DFT results

| Crystal | Symmetry | System | Method | Remark | Result | experiment |
|---|---|---|---|---|---|---|
| Cr3Si-type Nb₃Si | - | P = 6 GPa | DFT-PBE | - | calculated bandgap 0.00 eV | Nb3Si (Pm-3n) at ambient pressure: band gap = 0 eV (a metal, no gap) |
| HfZrW₂P₄ | Pmm2, no. 25 | (010)-plane biaxial strain: -2.25% | DFT-r2SCAN | - | atomic volume 15.7 Å³/atom | - |
| Ti3SeS2 | P-6m2 | - | GFN1-xTB (tight binding) | - | K0 82 GPa | - |
| InBN₂ | P3m1, no. 156 | - | HSE03 | - | calculated bandgap 1.67 eV | - |
| ZrPtSe₄ | P-3m1, no. 164 | (0001)-plane biaxial strain: -0.8% | vdW-DF-cx | - | average DOS within approximately ±0.2 eV of the Fermi level 0.151 states/eV per atom | - |
| Ge₂Sb₂S₅ | P-3m1, no. 164 | fixed Ge₂Ga₂S₅ cell | DFT (LDA) | doubtful | average DOS within approximately ±0.2 eV of the Fermi level 0.076 states/eV per atom | - |
| SnZrGe2O8 | Pmm2 | - | HSE06@PBE | - | calculated bandgap 2.27 eV | - |
| Ge₅SiN₈ | R-3m, no. 166 | (0001)-plane biaxial strain: -2.4% | PBE0@PBE | - | calculated bandgap 4.12 eV | - |
| α-Sn | Fd-3m | - | DFT-PBEsol | - | mass density 5.646 g/cc; average nearest-neighbor distance ⟨dNN⟩ 2.831 Å; cell parameter a 6.537 Å; average Sn-site bond length (4 nearest neighbors) 2.831 Å | density = 5.77 g/cm³ (α (gray), 293 K), a = 6.491 Å (α, diamond, 298 K) |
| Sc₄YInN₆ | C2/m, no. 12 | - | PET-MAD-S 1.6 (machine-learned potential) | - | atomic volume 12.1 Å³/atom | - |
| W₄MoC₅ | Cm, no. 8 | -1% [010] uniaxial strain | MACE-MPA-0 (machine-learned potential) | - | atomic volume 10.2 Å³/atom | - |
| BiScSeTe₂ | - | ultrathin sheet, uniaxial Δa/a0 = +4.8% at fixed transverse dimensions, with a the shortest lattice vector | AM05 | - | electron affinity 4.78 eV | - |
| NbRu | Cmmm, no. 65 | - | PBE+rVV10L | - | average DOS within approximately ±0.2 eV of the Fermi level 1.215 states/eV per atom; Fermi-surface average of vF 4.500 10⁵ m/s | - |
| Mg14InSb | P-6m2 | - | MACE-MPA-0 (machine-learned potential) | - | C44 14.04 GPa; Poisson's ratio (Voigt–Reuss–Hill average) 0.328; longitudinal sound velocity vl (polycrystalline) 4.792 km s⁻¹; shear sound speed (polycrystalline) 2.426 km s⁻¹; ΘD (elastic) 285.0 K | - |
| TaNbAl₆ | P4/mmm, no. 123 | - | PET-OMat-S (machine-learned potential) | - | atomic volume 16.0 Å³/atom | - |
| Pd₂Se₃S | Pc, no. 7 | - | rev-vdW-DF2 | - | cell parameter a 5.877 Å; unit-cell parameter b 7.267 Å; c 5.794 Å; mass density 6.467 g/cc; average nearest-neighbor distance ⟨dNN⟩ 2.359 Å; conventional unit-cell parameter β 90.30 ° | - |
| γ-titanium monohydride | P4₂/mmc, no. 131 | (001)-plane biaxial strain: +3% | PET-OMAD-S (machine-learned potential) | - | energy difference ΔE with respect to the unstrained lattice 3.326 meV per atom; average of the two in-plane principal stresses (tension taken as positive) 1.414 GPa | - |
| Ir₂Cu₃Al₃ | P-6m2, no. 187 | - | DFT-PBE | - | atomic volume 14.9 Å³/atom | - |
| Sc2PbSnO6 | R3 | - | MACE-MPA-0 (machine-learned potential) | - | heat of formation -2.56 eV per atom | - |
| Ga4P3As | I-42m | - | DFT (LDA) | - | heat of formation -0.40 eV per atom | - |
| Sn₂CTe₆ | C222, no. 21 | - | HSEsol | doubtful: the step to a band edge, which was taken from another method's bands, may not hold here | calculated bandgap 0.00 eV | - |
| Ti3PtSi4 | Pm | - | MACE-MPA-0 (machine-learned potential) | - | atomic volume 14.6 Å³/atom | - |
| GaAlNP | Pmm2, no. 25 | - | DFT-PBE | - | K0 113 GPa | - |
| HfTa₅N₆ | P-31m, no. 162 | fixed Ta₅MoN₆ cell | DFT-PBE | - | average DOS within approximately ±0.4 eV of the Fermi level 0.283 states/eV per atom | - |